With PBE+D3(BJ), we obtain for In₃GaSe₂S₂ (P3m1, No. 156) (+3% equibiaxial strain in (0001)) a strain normal to the (0001) plane of -2.313 %.
With GGA-PBEsol, we obtain for Ba₂CeMoO₆ (P4/mmm, No. 123) a net moment of 0.1 μB/atom.
Calculations on GeSi4 (R-3m) with GFN1-xTB (tight binding) yield a volume of 22 Å³/atom.
Calculations on B₆N₅P (P6̄2m, No. 189) with GFN1-xTB (tight binding) yield a volume of 10 Å³/atom.
Calculations on FeNiO₂ (C2/m, No. 12) (-0.5% axial strain in the [010] direction) with GGA-PBEsol yield a net moment of 0.0 μB/atom.
Calculations on ScCrO₃ (scandium chromite) (R3c, No. 161) with PBE+U yield a largest spin moment on one atom of 2.979 μB. Experiment gives ScCrO3 (Pnma) an ordered moment of 2.7 μB (for Cr, 1.5 K, neutron powder diffraction).
Calculations on AlNbO₄ (aluminum niobate) (P4̄m2, No. 115) with LDA yield a calculated band gap of 2.2 eV.
With r²SCAN, we obtain for InGaAsSb (Pm) a lattice constant a of 7.522 Å, a lattice constant b of 4.319 Å, a lattice constant c of 7.528 Å, a density of 5.504 g/cm³, a mean distance to the nearest neighbour of 2.580 Å and a β of the conventional cell of 109.9 °.
With PBE+rVV10L, we obtain for Cd2SSe (P-4m2) (-3.6% biaxial strain in the (001) plane, other dimensions held) a hole mass (harmonic mean over directions) of 0.204 m_e.
Calculations on Ge₂BiSb₃Te₈ (Pm, No. 6) (-2.4% equibiaxial strain in (001)) with rev-vdW-DF2 yield a longest distance from Te to its first shell of neighbours of 3.251 Å and a strain normal to the (001) plane of 2.847 %.
Calculations on GdRh (Pm3̄m, No. 221) (at a pressure of 4 GPa) with GGA-PBE yield a volume of 20 Å³/atom. Experiment gives GdRh (Pm-3m) at ambient pressure a volume of 20.27 Å³/atom (diffraction).
Calculations on Nb₃V₃Fe₂ (R3m, No. 160) with PET-OMat-S (machine-learned potential) yield a volume of 14 Å³/atom.
With SevenNet-0 (machine-learned potential), we obtain for W₂SO₉ (Cmmm, No. 65) a shear modulus (Hill average) of 110.0 GPa and a Young's modulus (Hill average) of 272.8 GPa.
Calculations on B₂NAs (P3m1, No. 156) with GGA-PBEsol yield a density of 4.742 g/cm³, a mean distance to the nearest neighbour of 1.721 Å, a lattice constant a of 2.987 Å, a lattice constant c of 5.009 Å and a mean distance from the B site to its first shell of neighbours of 1.738 Å.
With SevenNet-l3i5 (machine-learned potential), we obtain for HfTi3TaN5 (R3m) an energy of formation of -1.6 eV/atom.
Calculations on LaCu₂ (P6/mmm, No. 191) with revPBE+D3(BJ) (remark: without LO-TO splitting) yield a top optical phonon of 203 cm-1.
With GGA-PBE, we obtain for Mg3ZnS3Se (Pmm2) (-1% biaxial strain in the (001) plane) a mean electron mass of 0.23 m_e.
With GGA-PBEsol, we obtain for La₂CuVS₆ (Fm3̄m, No. 225) a density of states within about 0.2 eV of the Fermi level of 0.555 states/eV per atom, a spin polarisation near the Fermi level of 50.77 % and a largest spin moment on one atom of 0.705 μB.
With MACE-MPA-0 (machine-learned potential), we obtain for HfZr₄Se₁₀ (R3̄m, No. 166) a lowest optical phonon at the zone centre (negative if imaginary) of 34.42 cm⁻¹.
Calculations on half-Heusler TaRuSb with LDA+SOC yield a shear modulus (Hill average) of 76.56 GPa, a Young's modulus (Hill average) of 203.9 GPa, an elastic constant C11 of 301.3 GPa, an elastic constant C12 of 152.9 GPa, an elastic constant C44 of 78.18 GPa and a Poisson's ratio (Hill average) of 0.332.
Calculations on CrN (chromium nitride) (I4/mmm, No. 139) (-2.4% axial strain in the [110] direction) with GGA-PBE yield a net moment of 0.0 μB/atom.
With LDA, we obtain for ZnGeO₂ (P4/nmm, No. 129) (remark: doubtful: it includes the strain energy of another functional's geometry) an energy of formation of -1.3 eV/atom.
Calculations on AgAlPt₃O₈ (R3m, No. 160) with mBJ yield a calculated smallest direct gap of 1.569 eV.
With PET-OMat-S (machine-learned potential), we obtain for RuCoNi (I4mm) a volume of 12 Å³/atom.